Computed values

ordered Mg$_{0.5}$Hg$_{0.5}$Te in No. 160 / PBE0@PBE / calculated band gap 1.6 eV
tetragonal perovskite barium titanate / PET-OMat-S (machine-learned potential) / volume 14 Å³/atom; vs observed: volume = 12.81 Å³/atom (298 K, diffraction)
14H-SiC in P3m1, +0.8% biaxial strain in the (0001) plane / GFN1-xTB (tight binding) / calculated band gap 2.2 eV; vs observed: unstrained SiC (21R): band gap = 2.85 eV (4 K, indirect, exciton energy gap (exciton binding energy not added))
ZrSi$_{2}$O$_{6}$ in No. 21, -1.5% biaxial strain in the (100) plane / DFT-PBEsol (remark: doubtful) / hole mass (harmonic mean over directions) 1.984 m_e